Simulation summary

- HfZr₅CN₅ [Cm, #8]: PET-MAD-S 1.6 (machine-learned potential) E_f -1.86 eV per atom
- PdTa₂S₄TeSe [Cm, #8]: PBEsol (remark: doubtful: it includes the strain energy of another functional's geometry) E_f -0.79 eV per atom
- cubic perovskite BaZrO₃: PBE0+D3(BJ) computed band gap 5.40 eV; vs lab value: band gap = 5.0 eV (perovskite, powder, optical spectroscopy)
- In₂SeS [R3m, #160], freestanding sheet, layer count 2: r2SCAN+rVV10 (remark: doubtful) CBM depth below vacuum 4.68 eV
- MoVS₂Te₂ [P3m1, #156], neutral Mo on the vanadium site (Mo_V), cell size N_atoms = 24: LDA (remark: doubtful) electronic density of states near the Fermi level (within about 0.4 eV) 0.354 states/eV per atom, spin polarization near EF -18.69 %
- Cs₂NaBr₃ [P3̄m1, #164]: PBEsol a-axis length 4.732 Å, lattice parameter c 12.03 Å, mass per unit volume 3.763 g/cm³, mean distance to the closest neighbouring atom 3.330 Å, smallest interatomic separation 3.121 Å
- Al₂AsSb [C222, #21], neutral vacancy on the Al sublattice (V_Al) (site 1 of 2), cell size N_atoms = 24: PBE (remark: doubtful) net spin magnetisation per cell 0.082 μB, maximum site-projected spin moment 0.016 μB
- GaAlNP [P3m1]: PET-OMat-S (machine-learned potential) Hill-averaged shear modulus GH 52.04 GPa, E_Hill 132.7 GPa, elastic tensor component C11 163.3 GPa, elastic tensor component C12 54.49 GPa, elastic tensor component C13 56.05 GPa, elastic tensor component C33 238.8 GPa
- PtAg3 [Pm-3m]: PBEsol E_f 0.01 eV per atom
- marcasite-type RuAs₂, neutral N interstitial (Nᵢ), 24-site supercell, μ_Ru at the Ru-rich limit: MACE-MPA-0 (machine-learned potential) E_f 2.09 eV
- NbAlN₂ (112̄0) surface [P3̄m1, #164], 5.8 Å thick layer: LDA computed band gap 0.00 eV
- AgSi₄ (100) surface [Fmmm, #69], 4.9 Å thick layer: SCC-DFTB (tight binding) D(EF) 0.564 states/eV per atom
- Zr₆CN₃ [R3, #146], neutral vacancy on the N sublattice (V_N) (site 2 of 3), cell size N_atoms = 30: PBEsol electronic density of states near the Fermi level (within about 0.4 eV) 0.607 states/eV per atom
- Pb₂SeTe [R3̄m, #166]: LDA computed band gap 0.46 eV; vs lab value: PbSe0.5Te0.5 (alloy, Fm-3m): band gap = 0.3 eV (300 K, optical gap)
- Ag₃Sn (100) surface [Pmmn, #59], 9.5 Å thick layer: PBE (remark: doubtful: it includes the strain energy of another functional's geometry) surface energy σ 0.41 J/m^2
- Ga₃Al₂As₅ (112̄0) surface [R3m, #160], 4.0 Å thick layer: PBEsol CBM depth below vacuum 3.76 eV
- SiCO₄ (110) surface [C222₁, #20], 4.4 Å thick layer: PBE CBM depth below vacuum 2.17 eV
- La3Y [P63/mmc], (0001) surface, 9.0 Å film: optB86b-vdW electronic density of states near the Fermi level (within about 0.2 eV) 2.529 states/eV per atom
- Nb₂WMo [Cmmm, #65]: PBEsol mean atomic volume 16.4 Å³/atom
- MgHgGeSe₄ [C2, #5]: WC computed band gap 0.72 eV
- Li2Se [Immm], Zn substituting for Li, under +0.5% of biaxial strain in the (110) plane, 6.25% Zn: B3LYP (remark: doubtful: the moment doesn't fit the electron count, so bands are partly filled on this k-mesh) computed maximum gap around the Fermi energy 2.521 eV, computed E_gap (HOMO-LUMO) 0.000 eV, net spin magnetisation per cell 0.750 μB, maximum site-projected spin moment 0.142 μB
- InGaSeTe [P3m1, #156], freestanding sheet, layer count 3: HSE06@PBE computed band gap 1.37 eV
- Si₃GeSn₂ (100) surface [Imm2, #44], H-capped slab of thickness 4.1 Å: PBE ionization energy 4.84 eV
- VRuNb2O8 [Immm]: PBEsol (remark: doubtful) average nearest-neighbor distance around V (CN = 6) 1.962 Å